First-principles data

compound; space group; system; measured; theory; remark; result
A15 niobium-three-tin; -; -; -; PBEsol+DMFT; -; "largest screened d-shell local moment in the paramagnetic phase 0.176 μ_B; largest instantaneous d-shell moment m_inst 1.747 μ_B; quasiparticle mass enhancement 1/Z 1.132"
Rh2LaB2O; No. 139; -; -; PBEsol; -; average volume per atom 12.4 Å3/atom
BiZn4TeSBr; No. 119; -; -; PBEsol; -; DOS near E_F (about ±0.2 eV) 0.294 states/eV per atom
TaCo2Ni; P4/mmm; -; -; r²SCAN; -; "DOS near E_F (about ±0.2 eV) 0.287 states/eV per atom; Fermi-surface average of v_F 3.549 10⁵ m/s; DOS spin polarization near E_F -84.77 %; maximum site-projected spin moment 0.619 μ_B"
AlGa2PAs2; No. 119; -; -; r²SCAN; -; computed E_g 1.78 eV
Cd5SeTe4; No. 44; -; -; LAK; doubtful: it includes the strain energy of another functional's geometry; enthalpy of formation -0.64 eV atom⁻¹
AuLaGe; No. 187; -; AuLaGe (P63mc): volume 23.45 Å³/atom (diffraction); HSE06; -; average volume per atom 24.1 Å3/atom
Sn4PbTe5; I4; -; -; LDA; doubtful: the gap is so narrow that the bands may be crossed or inverted; computed E_g 0.04 eV
Li5PO; P4/mmm; -; -; HSE06; doubtful: it includes the strain energy of another functional's geometry; enthalpy of formation -1.08 eV atom⁻¹
CuMo2Ti3; No. 123; -; -; HSE06; -; "DOS near E_F (about ±0.2 eV) 0.749 states/eV per atom; C11 230.6 GPa; C12 122.0 GPa; C13 105.2 GPa; C33 226.7 GPa; C44 -59.89 GPa"
In5GaN4As2; P1; -; -; PBEsol; -; enthalpy of formation 0.01 eV atom⁻¹
Bi2SrLi4; No. 166; -; -; PET-OMAD-S (machine-learned potential); -; K_0 26 GPa
cubic silver tantalate; -; -; -; SOGGA; -; "lowest optical phonon frequency at Γ (imaginary shown as negative) 41.50 1/cm; direction-averaged optical dielectric constant 6.783; mean long-wavelength refractive index 2.604; birefringence (n_e − n_o) 0.000"
Ga3P2As; No. 119; -3% equibiaxial strain in (001), other strain components zero; -; PBEsol; -; computed E_g 1.10 eV
Y3C; No. 71; -; -; PBEsol; -; lowest optical phonon frequency at Γ (imaginary shown as negative) 107.7 1/cm
Pd5Ge7; No. 107; -; -; vdW-DF; -; DOS near E_F (about ±0.4 eV) 0.387 states/eV per atom
CaCs2S2O8; No. 166; -; -; r²SCAN; -; CBM effective mass 0.58 mₑ
Al4N3P; No. 8; -; -; PBEsol; -; enthalpy of formation -0.97 eV atom⁻¹
ZrHfCa2Sb2P2; No. 10; -; -; r²SCAN; -; enthalpy of formation -1.10 eV atom⁻¹
TlCuTe2; No. 122; (001) in-plane biaxial strain of -0.5%; -; r2SCAN+SOC; -; average volume per atom 31.2 Å3/atom
lanthanum pyrosilicate (La2Si2O7); No. 12; at the lattice parameters of La2Ti2O7; -; r²SCAN; -; computed E_g 4.64 eV
ZnTiZr4; No. 123; -; -; rMS-RPBEl; -; DOS near E_F (about ±0.2 eV) 1.233 states/eV per atom
Pt2PdCs2Se4; No. 69; -; -; MACE-MPA-0 (machine-learned potential); -; enthalpy of formation -0.76 eV atom⁻¹
GaAuSrN; No. 129; -; -; HISS+SOC; -; computed E_g 0.00 eV
Li4ZnN2; R-3m; -; -; PET-OMAD-S (machine-learned potential); without LO-TO splitting; highest phonon wavenumber at q = 0 (without LO–TO splitting) 706 1/cm
GaHf2N; No. 166; -; -; HISS; -; "DOS near E_F (about ±0.2 eV) 0.283 states/eV per atom; Fermi-surface average of v_F 6.334 10⁵ m/s"
CuPS3; No. 136; under an applied pressure of 4 GPa; -; r2SCAN+D4; -; "lowest optical phonon frequency at Γ (imaginary shown as negative) 47.81 1/cm; direction-averaged optical dielectric constant 7.399; mean long-wavelength refractive index 2.720"
Ge6SiC; No. 160; -; -; GFN1-xTB (tight binding); -; DOS near E_F (about ±0.2 eV) 0.128 states/eV per atom
RbCsMgBrCl3; I4mm; -; -; HSE06; -; "length of lattice vector a 5.087 Å; c-axis length 17.35 Å; D_calc 3.173 g cm⁻³; average nearest-neighbor distance 2.824 Å; shortest bond length from Mg to its first coordination sphere 2.470 Å; longest Mg bond length in the first coordination shell 2.717 Å"
NiYGe; No. 194; at the lattice parameters of YNiSi; -; r²SCAN; -; "DOS near E_F (about ±0.2 eV) 0.808 states/eV per atom; maximum site-projected spin moment 0.000 μ_B"
RbAcTe2; P63/mmc; -; -; r2SCAN+D4+SOC; -; average volume per atom 43.4 Å3/atom
ReTi2V9; No. 65; (010) in-plane biaxial strain of +1%; -; PET-OMat-S (machine-learned potential); -; average volume per atom 14.2 Å3/atom